The (100) face of orthorhombic Co3Al2B2 [Cmmm] (4.4 Å slab) was studied in DFT (r2SCAN), where its net magnetic moment μ equals 0.55 μB per atom.

A neutral Si vacancy (site 1 of 9) in monoclinic Si [P2_1/m] (36-atom supercell, referenced to the pure elements) was studied in r2SCAN+rVV10 (remark: doubtful: the cell, or its vacuum, may be too small for this result), where its ΔEf equals 2.31 eV.

The (10-10) surface of ScIn2N3 [P-3m1] (8.5 Å film) was studied in r2SCAN+D3(BJ)-ATM, where its specific surface energy equals 2.97 J m-2.

A neutral Ba interstitial in rhombohedral Ba2Pt6BSb [R-3m] (30-atom supercell, referenced to the pure elements) was studied in MS-PBEl (remark: doubtful: it includes the strain energy of another functional's geometry), where its ΔEf equals 1.42 eV.

An As substitutional on P in hexagonal RbZnP [P6_3/mmc] (on 1 of 18 sublattice sites) was studied in DFT (r2SCAN), where its lattice parameter a equals 4.090 angstrom, its c lattice constant equals 10.87 angstrom, its average distance from the dopant site to its 3 nearest neighbors equals 2.434 angstrom and its change in cell volume per atom equals 0.477 %.

triclinic HgZn2SSe2 [P1] was studied in hybrid DFT (HSE06), where its G_Hill equals 25.34 GPa, its polycrystalline Young's modulus (Hill) equals 66.78 GPa, its ν (Hill average) equals 0.318, its speed of sound (longitudinal, polycrystalline) equals 3.963 km/s, its transverse elastic wave velocity in the polycrystal equals 2.048 km/s and its θD from the mean sound velocity equals 237.0 K.

A H substitutional on O (3-fold site) in rhombohedral BaMnS2O8 [R-3] (on 1 of 32 sublattice sites) was studied in DFT (r2SCAN), where its lattice parameter a equals 4.948 angstrom, its c lattice constant equals 22.20 angstrom and its change in cell volume per atom equals 0.241 %.

Within PET-MAD-S 1.6 (machine-learned potential), hexagonal SrPdTe [P-6m2] (remark: without LO-TO splitting) is found to have a highest optical phonon frequency at Γ of 172 cm-1.

Within DFT-PBEsol, monoclinic TaRh [P2/m] (remark: without LO-TO splitting) is found to have a highest optical phonon frequency at Γ of 199 cm-1.

monoclinic Sr4Ir2CdIn3 [Cm] was studied in hybrid DFT (HSE06), where its formation energy equals -0.36 eV per atom.

Within DFT (r2SCAN), the (10-10) face of hexagonal VIrGa [P-62m] (12.4 Å slab) is found to have an avg. NN distance rNN of 2.514 angstrom, a film thickness measured between the outermost atomic centers of 10.66 angstrom and a shortest interatomic distance d_min of 2.431 angstrom.

As measured, bulk Ga (Cmce) has a band gap of 0 eV (a metal, no gap). Within PBEsol+D3, the (110) surface of Ga-III [I4/mmm] (9.9 Å film) is found to have a calculated energy gap of 0.00 eV.

The (001) face of monoclinic Sr5Sn2 [C2/c] (4.2 Å slab) was studied in DFT-PBEsol, where its calculated minimum vertical band gap equals 0.357 eV.

The (11-20) face of hexagonal Hf4InC2As [P-6m2] (6.7 Å slab) was studied in hybrid DFT (HSE06), where its calculated energy gap equals 0.00 eV.

Within DFT (r2SCAN), a La substitutional on Sr in cubic Sr2Ca6RhAg [Fm-3m] (on 1 of 8 sublattice sites) is found to have a lattice parameter a of 11.57 angstrom, an average distance from the dopant site to its 12 nearest neighbors of 4.024 angstrom and a change in cell volume per atom of -0.855 %.

Within DFT-PBEsol, the (110) surface of Cs2TlMnCl6 [Fm-3m] (7.5 Å film) is found to have a conduction band minimum below the vacuum level of 5.21 eV.

Within DFT (r2SCAN), a neutral Ca antisite on the Zn site in trigonal CaZn2P2 [P-3m1] (supercell of 30 atoms) is found to have an average outward breathing displacement of the defect's nearest neighbours of 0.181 angstrom and a maximum host-atom displacement of 0.193 angstrom.

A neutral S monovacancy (site 1 of 4) in a sheet of Hf3PtS8 (36-atom supercell, referenced to the pure elements) was studied in r2SCAN+SOC (remark: doubtful: it includes the strain energy of another functional's geometry), where its ΔEf equals 1.97 eV.

An In substitutional on Mg in spinel Mg2VO4 (on 1 of 8 sublattice sites) was studied in DFT-PBEsol, where its N(E) within ~0.4 eV of EF equals 0.357 states/eV per atom, its spin polarization ratio near the Fermi energy equals 99.82 %, its total spin magnetic moment of the cell equals 5 μB and its highest spin moment of any atom equals 1.043 μB.

monoclinic PtAg3 [C2/m] was studied in DFT (r2SCAN), where its formation energy equals -0.03 eV per atom.

Within DFT (r2SCAN), the (100) face of arsenopyrite-type FeAsTe (11.2 Å slab) is found to have a conduction band minimum below the vacuum level of 4.75 eV.

monoclinic Sc3PTe [P2_1/m] was studied in DFT-PBEsol, where its mean atomic volume equals 21.0 Å3/atom.

Within hybrid DFT (HSE06), the (11-20) face of rhombohedral ordered CdS0.8Se0.2 [R-3m] (5.8 Å slab) is found to have a calculated energy gap of 0.00 eV.

monoclinic CuAgSnS2Se [P2_1] was studied in PET-OMAD-S (machine-learned potential), where its G_Hill equals 17.06 GPa, its polycrystalline Young's modulus (Hill) equals 46.87 GPa, its frequency of the highest optical mode at Γ in the computed cell equals 341.0 cm-1, its energy of mixing ΔE_mix (reference states: Ag2SnS2Se and Cu2SnS2Se, both in space group Cmc21) equals 0.664 meV/atom, its ν (Hill average) equals 0.374 and its speed of sound (longitudinal, polycrystalline) equals 3.981 km/s.